First-principles data

Calculations on WTaTiC₃ (P-6, hexagonal) with AM05 yield a computed band gap of 0.00 eV.
Calculations on YRu₂P₂ (I4/mmm, tetragonal) with BEEF-vdW yield a density of electronic states g(E) within roughly 0.2 eV on either side of the Fermi level of 0.399 states/eV per atom.
Calculations on Ba₂VO₄ (I4/mmm, tetragonal) with PBEsol yield a lowest optical phonon frequency at Γ (imaginary shown as negative) of 101.0 cm-1.
Calculations on LaTiPd₂ (P4/mmm, tetragonal) (cell parameters taken from LaScPd₂) with LDA yield a density of electronic states g(E) within roughly 0.2 eV on either side of the Fermi level of 1.236 states/eV per atom.
With MS0, we obtain for CaCuSb (P6₃/mmc, hexagonal) a computed band gap of 0.00 eV.
Calculations on ZnTe (P6₄22, hexagonal) (uniaxial strain ∥ [0001]: +2.25%) with LAK yield an E_strain of 3.224 meV/atom and a uniaxial stress (+ tensile, − compressive) of 1.643 GPa.
With r2SCAN, we obtain for Au4Si (Im-3m) a volume of 19.4 Å3/atom.
Calculations on TiPtCu (P4/nmm) with r2SCAN yield a lowest optical phonon frequency at Γ (imaginary shown as negative) of 90.29 cm-1.
With SOGGA11, we obtain for NbNiGe (I4/mmm, tetragonal) a ΔEf of -0.50 eV atom⁻¹.
Calculations on Tl₂PtBr₅Cl (I4mm, tetragonal) with r2SCAN yield a volume of 30.0 Å3/atom.
With GW (G₀W₀@r2SCAN), we obtain for MgZn₂O₃ (I4/mmm, tetragonal) a computed direct band gap of 4.631 eV. In the lab, MgZn2O3 (alloy, P63mc) shows a band gap of 3.99 eV (film, optical transmission).
With PBEsol, we obtain for monoclinic Y2O3 (C2/m) (+0.75% uniaxial strain along [100]) a volume of 13.5 Å3/atom. Experiment gives unstrained Y2O3 (Ia-3) a volume of 14.81 Å³/atom (diffraction).
With HISS, we obtain for TiNbGe₂As₂ (P4mm, tetragonal) a volume of 16.3 Å3/atom.
Calculations on In₅C₃N (P6₃mc, hexagonal) with PBEsol yield a modulus of rigidity (Hill average) of 52.60 GPa, a modulus of elasticity (Hill average) of 136.3 GPa, an elastic tensor component C11 of 194.9 GPa, an elastic tensor component C12 of 98.94 GPa, an elastic tensor component C13 of 59.92 GPa and an elastic tensor component C33 of 178.7 GPa.
Calculations on Ru₂NiAl₃ (Cmmm, orthorhombic) with OFR2 yield a density of electronic states g(E) within roughly 0.2 eV on either side of the Fermi level of 0.257 states/eV per atom.
Calculations on Zr₈Co₂FeNi (P422, tetragonal) with PBEsol yield a volume of 17.7 Å3/atom.
With Stillinger-Weber (force field), we obtain for CdHgZn₅Se₇ (R3m, rhombohedral) a volume of 24.1 Å3/atom.
Calculations on V₄CuGa (Cmmm, orthorhombic) with PBEsol yield a lowest optical phonon frequency at Γ (imaginary shown as negative) of 54.67 cm-1.
With PBEsol, we obtain for RbNaO (R-3m, rhombohedral) (remark: doubtful: it relaxed to a cell whose proportions differ from the given one's by over 8%) an electron band mass of 0.33 m_0.
Calculations on Ba₂AuO₂I (R-3m, rhombohedral) with r2SCAN yield a volume of 28.8 Å3/atom.
With r2SCAN, we obtain for In₄BPSb₄ (R3m, rhombohedral) a density of electronic states g(E) within roughly 0.2 eV on either side of the Fermi level of 0.116 states/eV per atom.
With PBEsol, we obtain for In₃AlP₃Bi (Cm, monoclinic) a lowest optical phonon frequency at Γ (imaginary shown as negative) of 13.28 cm-1.
With HSE06, we obtain for ZnMgS₂ (P4/mmm, tetragonal) a ΔEf of -1.12 eV atom⁻¹.
Calculations on Cd₂Si₂AsP₃ (C2, monoclinic) with r2SCAN (remark: without LO-TO splitting) yield a highest-frequency Γ mode without LO–TO splitting of 475 cm-1.